Computed values

mohite (Cu2SnS3); vdW-DF-cx (remark: without LO-TO splitting); ω_max(Γ): 343 cm^-1
γ-CuBr (F-43m, cubic); PET-OMat, harmonic, on a structure that the potential relaxed and DFT didn't (remark: without LO-TO splitting); ω_max(Γ): 124 cm^-1; vs experiment: highest zone-centre phonon 135 cm⁻¹ (77 K, inelastic neutron scattering)
Ag2MoO4 (Fd-3m); BEEF-vdW (remark: without LO-TO splitting); ω_max(Γ): 829 cm^-1; vs experiment: highest zone-centre phonon 872 cm⁻¹ (powder, 295 K, micro-Raman)
scheelite-type BaMoO4 (I41/a); vdW-DF-cx (remark: without LO-TO splitting); ω_max(Γ): 885 cm^-1; vs experiment: highest zone-centre phonon 892 cm⁻¹ (spontaneous Raman)
B1 LiBr; SCAN (remark: without LO-TO splitting); ω_max(Γ): 149 cm^-1; vs experiment: LiBr (Fm-3m): highest zone-centre phonon 170 cm⁻¹ (film, far-infrared transmission)
wolframite-type NiWO4; MS2 (remark: without LO-TO splitting); ω_max(Γ): 865 cm^-1; vs experiment: highest zone-centre phonon 891 cm⁻¹ (wolframite, monoclinic, powder, Raman)
MnWO4 (P2/c); vdW-DF-cx (remark: without LO-TO splitting); ω_max(Γ): 788 cm^-1; vs experiment: highest zone-centre phonon 885 cm⁻¹ (wolframite, 298 K, highest Raman-active mode, Ag; infrared modes not listed, Raman spectroscopy)
spinel CdCr2O4 (Fd-3m, cubic); AM05 (remark: without LO-TO splitting); ω_max(Γ): 656 cm^-1; vs experiment: highest zone-centre phonon 647 cm⁻¹ (cubic spinel, single crystal, 290 K, Raman scattering)